Calculations on Sr2CN2BrI (Cm) with DFT (r2SCAN) (remark: without LO-TO splitting) yield a top optical phonon of 2027 cm⁻¹.
Calculations on Ta2CrRu (Fm-3m, no. 225) with DFT (r2SCAN) (remark: without LO-TO splitting) yield a top optical phonon of 277 cm⁻¹.
Calculations on Zr3TiP2S4 (Pm) with r2SCAN+D3(BJ) (remark: without LO-TO splitting) yield a top optical phonon of 399 cm⁻¹.
With SevenNet-0 (machine-learned potential), we obtain for In3AlP2As2 (C2, no. 5) (remark: without LO-TO splitting) a top optical phonon of 370 cm⁻¹.
Calculations on Ti3CuAl2 (P3m1, no. 156) with PET-OMat-S (machine-learned potential) (remark: without LO-TO splitting) yield a top optical phonon of 326 cm⁻¹.
With DFT (r2SCAN), we obtain for MgZn5Te6 (P3m1, no. 156) (remark: without LO-TO splitting) a top optical phonon of 289 cm⁻¹.
With hybrid DFT (HSE06), we obtain for CsIF2 (P63/mmc, no. 194) (remark: without LO-TO splitting) a top optical phonon of 469 cm⁻¹.
Calculations on IrPtGe (F-43m, no. 216) with PET-OMat-S (machine-learned potential) (remark: without LO-TO splitting) yield a top optical phonon of 234 cm⁻¹.
With PBEsol0, we obtain for Ba4N2FBr (R-3m, no. 166) (remark: without LO-TO splitting) a top optical phonon of 441 cm⁻¹.
Calculations on In2Ga2AsSb3 (Pmm2) with SG4 (remark: without LO-TO splitting) yield a top optical phonon of 221 cm⁻¹.
Calculations on La2Mn2O3Te2 (I4/mmm) (on the lattice of La2Mn2O3Se2) with DFT-PBEsol (remark: without LO-TO splitting) yield a top optical phonon of 438 cm⁻¹.
Calculations on elemental nitrogen (N) (P63/mmc, no. 194) (at 1 GPa) with rev-vdW-DF2 (remark: without LO-TO splitting) yield a top optical phonon of 2343 cm⁻¹. In experiments on N2 (Pa-3) at ambient pressure, the highest zone-centre phonon is 2328 cm⁻¹ (Raman).
Calculations on MgHg4Se5 (R3m, no. 160) (on the lattice of MgCd4Se5) with DFT (r2SCAN) (remark: without LO-TO splitting) yield a top optical phonon of 293 cm⁻¹.
With SOGGA, we obtain for aluminium diboride (AlB2) (P6/mmm, no. 191) (remark: without LO-TO splitting) a top optical phonon of 1001 cm⁻¹. Measurements on AlB2 (P6/mmm) find a highest zone-centre phonon of 980 cm⁻¹ (hexagonal AlB2-type, Raman scattering).
With DFT (r2SCAN), we obtain for Pt2Mo-type MoNi2 (remark: without LO-TO splitting) a top optical phonon of 259 cm⁻¹.
With DFT (LDA), we obtain for zinc-blende mercury(II) telluride (remark: without LO-TO splitting) a top optical phonon of 119 cm⁻¹. Experiment gives HgTe (zinc blende, F-43m) a highest zone-centre phonon of 116 cm⁻¹ (film, 1.5 K, resonant Raman scattering).
Calculations on Mg4ZnO5 (I4/m, no. 87) with DFT-PBEsol (remark: without LO-TO splitting) yield a top optical phonon of 522 cm⁻¹.
Calculations on Zr2ZnN (R-3m, no. 166) with PET-OMat-S (machine-learned potential) (remark: without LO-TO splitting) yield a top optical phonon of 506 cm⁻¹.
With MACE-MPA-0 (machine-learned potential), we obtain for niobium gallium carbide MAX phase (+1.5% biaxial strain in the (0001) plane, other dimensions held) (remark: without LO-TO splitting) a top optical phonon of 482 cm⁻¹.
Calculations on ScInN2 (P3m1, no. 156) (at 4 GPa) with DFT-PBEsol (remark: without LO-TO splitting) yield a top optical phonon of 573 cm⁻¹.
Calculations on ScRhPdCd (F-43m, no. 216) with DFT (r2SCAN) (remark: without LO-TO splitting) yield a top optical phonon of 211 cm⁻¹.
With DFT-PBEsol, we obtain for TiV2O4 (Imma) (remark: without LO-TO splitting) a top optical phonon of 624 cm⁻¹.
Calculations on AlBP2 (P3m1, no. 156) (+1.5% uniaxial strain along [1-100]) with DFT-PBEsol (remark: without LO-TO splitting) yield a top optical phonon of 693 cm⁻¹.
With rVV10, we obtain for MgCdSeS (Pmm2, no. 25) (-2.25% biaxial strain in the (001) plane) (remark: without LO-TO splitting) a top optical phonon of 263 cm⁻¹.
Calculations on ScSbSe (I4/mmm) with hybrid DFT (HSE06) (remark: without LO-TO splitting) yield a top optical phonon of 229 cm⁻¹.
With MACE-MPA-0 (machine-learned potential), we obtain for Lu2CuAl3 (P3m1) (remark: without LO-TO splitting) a top optical phonon of 358 cm⁻¹.
With hybrid DFT (HSE06), we obtain for Ba2CdSeO6 (Fm-3m, no. 225) (remark: without LO-TO splitting) a top optical phonon of 730 cm⁻¹.
With PET-OMat-S (machine-learned potential), we obtain for Co3AsTe4 (I-42m, no. 121) (remark: without LO-TO splitting) a top optical phonon of 249 cm⁻¹.
With DFT-PBEsol, we obtain for delafossite YCuO2 (R-3m, no. 166) (remark: without LO-TO splitting) a top optical phonon of 675 cm⁻¹.
Calculations on As2SSe2 (R-3m) (+3% biaxial strain in the (0001) plane) with r2SCAN+D3(BJ) (remark: without LO-TO splitting) yield a top optical phonon of 254 cm⁻¹.
With DFT-PBEsol, we obtain for Nb2Co (I4/mcm, no. 140) (remark: without LO-TO splitting) a top optical phonon of 322 cm⁻¹.
With DFT (r2SCAN), we obtain for rubidium hexachloroplumbate(IV) (Rb2PbCl6) (P-3m1, no. 164) (on the lattice of Cs2PbCl6) (remark: without LO-TO splitting) a top optical phonon of 265 cm⁻¹.